Pb3MgTeS2Se in P1, #1, at 1 GPa by r²SCAN => computed direct gap Eg,dir 1.368 eV
GaZn2LiS4 in I-42m, #121 by B1WC => computed direct gap Eg,dir 3.542 eV
gallium tantalate (GaTaO4) in C2/m, #12 by optB88-vdW => computed direct gap Eg,dir 4.341 eV
SNF in P-421c, #114, at 3 GPa by DFT-LDA => computed direct gap Eg,dir 3.379 eV
LuCaNaF6 in P3, #143 by PBE0-1/3 => computed direct gap Eg,dir 11.55 eV
CCl3F3Si in C2/m, #12, at 1 GPa by HSE06+D3 => computed direct gap Eg,dir 7.841 eV
ordered Ba0.5Sr0.5Al2S2Se2 in C222, #21 by r2SCANh => computed direct gap Eg,dir 4.453 eV
C4H12Cl2PtS2 in P21/c, #14, at 1.5 GPa by DFT-LDA => computed direct gap Eg,dir 2.532 eV
BiSF in Pnma by DD-RSH-CAM => computed direct gap Eg,dir 2.876 eV
C6H8N10O10 in P-1, #2 by HISS => computed direct gap Eg,dir 3.974 eV
HfCu2Te3 in Imm2, #44 by HSE => computed direct gap Eg,dir 1.449 eV, hole eff. mass (directional harmonic avg.) 0.419 m_0
ZrLuNO2 in I212121, #24, at 8 GPa by WC => computed direct gap Eg,dir 2.673 eV
Y2SeO6 in I-42m by TPSSh => computed direct gap Eg,dir 5.084 eV
GaMgF5 in C2/c, #15, under biaxial strain of -3.6% in the (100) plane by r²SCAN => computed direct gap Eg,dir 6.609 eV
SiN2 in Pa-3, #205, under uniaxial strain of -2.4% in the [001] direction by r2SCAN+rVV10 => computed direct gap Eg,dir 6.401 eV
ordered In0.25Ga0.75P in P-4m2, #115, in the InAl3P4 lattice by HSE => computed direct gap Eg,dir 2.200 eV
W2SrS6 in C2/m, #12 by HSE => computed direct gap Eg,dir 1.496 eV, 50th-percentile optical transition energy 3.946 eV
lanthanum bromide (LaBr3) in Cmcm, #63 by HSE06+D3(BJ) => computed direct gap Eg,dir 4.069 eV; vs observed: LaBr3 (P63/m): band gap = 5.9 eV
C7H5NTe5 in P-1, #2 by M06-SX (remark: doubtful: the cells may differ in a second way, such as a distortion that only some of them made, so their differences needn't come from the stated change) => computed direct gap Eg,dir 0.747 eV
PbMgSe2 in Pmc21 by HSE => computed direct gap Eg,dir 2.732 eV
Mg2PbZnTe4 in Cm by DSH => computed direct gap Eg,dir 2.362 eV
CdMg2Se2Te in Cmc21, #36 by WC => computed direct gap Eg,dir 1.849 eV
bismuth selenoiodide (BiSeI) in P21/m, #11 by LDA (VWN) => computed direct gap Eg,dir 1.417 eV; vs observed: BiSeI (Pnma): smallest direct gap = 1.39 eV (film, room-temperature photoluminescence peak)
C8H6O4 in P-1, at 2 GPa by r2SCAN+rVV10 => computed direct gap Eg,dir 2.796 eV